First-principles data

PBE0@PBE gives Pb₂LaNbO₆ (Pmm2) (-2% [001] uniaxial strain) a calculated bandgap of 3.57 eV.
WC predicts that B4 magnesium selenide has a relative energy vs. the sphalerite-type polymorph of -5.84 meV/atom.
HSE06@PBE gives NaCs3H4 (Pmmm) a calculated E_g (direct) of 2.555 eV.
PET-MAD-S 1.6 (machine-learned potential) predicts that ordered Hf₀.₉Zr₀.₁ (P6̄m2) has a ΔH_f of 0.00 eV/atom.
SCAN predicts that CaCO3 (Pnma) (+0.8% biaxial strain in the (001) plane) has an effective mass of electrons of 1.33 m_e.
r2SCAN gives ordered MgS₀.₅Te₀.₅ (P4/mmm) (P = 8 GPa) a calculated bandgap of 1.63 eV.
PBE predicts that delta′-Ti2N (I41/amd) (+0.75% biaxial strain in the (001) plane) has a mean density of states in a window of roughly ±0.2 eV centred on E_F of 0.462 states/eV per atom, a strain energy of 1.893 meV/atom and an average in-plane normal stress (+ tensile, − compressive) of 3.169 GPa.
EAM (force field) predicts that Ta₂WCo₉ (R3m) has a mean atomic volume of 12.2 Å³ per atom.
PBEsol gives Ta₂TiC₃ (C2/m) (uniaxial strain ∥ [100]: -4.5%, transverse dimensions constant) a mean density of states in a window of roughly ±0.4 eV centred on E_F of 0.285 states/eV per atom, a strain energy of 52.19 meV/atom and a uniaxial stress (tension positive) of -37.99 GPa.
rVV10 gives ordered WSe₁.₅Te₀.₅ (C2/m) (remark: doubtful) a hole effective mass m_h* harmonically averaged over directions of 1.032 m_e.
vdW-DF-C09 predicts that ordered SnS₀.₂₅Se₀.₇₅ (Pm) has an effective mass of electrons of 0.14 m_e.
PBEsol predicts that BaSrTi₂O₆ (BST50) (R3m) ((0001) biaxial strain, ε = -2%) has a strain along the (0001) plane normal of 0.968 %.
PBEsol predicts that SnSi4C5 (Imm2) (-1% biaxial strain in the (001) plane) has a mean atomic volume of 11.2 Å³ per atom.
PBEsol predicts that HfSiC2 (R3m) (remark: doubtful) has a lattice parameter c of 16.68 Å.
PBE predicts that Ag2H2OS (Pm) (remark: doubtful: it includes the strain energy of another functional's geometry) has a ΔH_f of -0.26 eV/atom.
PBE predicts that Ga₄Sb₃Bi (P4̄m2) has a lowest optical phonon frequency at Γ (imaginary shown as negative) of 36.36 cm^-1.
PBEsol predicts that HgBe₄SSe₄ (Imm2) has a crystal density of 5.305 g/cm^3, an average nearest-neighbor distance of 2.236 Å, a length of lattice vector a of 3.669 Å, a unit cell dimension b of 3.696 Å, a lattice parameter c of 26.99 Å and a mean bond length between the Hg site and its 4 nearest neighbours of 2.568 Å.
PBE predicts that HgMg2SeTe2 (I-4m2) has an elastic constant C33 of 42.88 GPa, an elastic constant C44 of 19.34 GPa, a Poisson's ratio from the Hill-averaged bulk and shear moduli of 0.336, a polycrystalline longitudinal sound velocity of 3.340 km s⁻¹, a transverse sound velocity v_t of the polycrystalline aggregate of 1.659 km s⁻¹ and a Debye temperature from elastic constants of 173.7 K.
PBEsol predicts that ordered Ge₀.₂₅Si₀.₇₅O₂ (P3) has an effective mass of electrons of 0.63 m_e.
GLLB-SC gives a freestanding sheet of In₂NCl a hole effective mass m_h* harmonically averaged over directions of 0.249 m_e.
r2SCAN gives Ca₂Fe₂SiO₇ (P2₁) a magnetic moment per atom of 0.00 μB/atom.
PBE predicts that Mg₃Cu₅ (C222) (+2% [001] uniaxial strain) has a mean density of states in a window of roughly ±0.2 eV centred on E_F of 0.313 states/eV per atom.
PET-OMAD-S+D3(BJ) (machine-learned potential) gives SnS2 (Ibam) (remark: without LO-TO splitting) a highest-frequency Γ mode without LO–TO splitting of 397 cm^-1. When SnS2 (P-3m1) is measured, the highest zone-centre phonon is 339 cm⁻¹ (single crystal, room-temperature far-infrared reflectivity).
PBE0@PBE predicts that K₂SbNbO₆ (P4/mmm) has a calculated bandgap of 2.92 eV.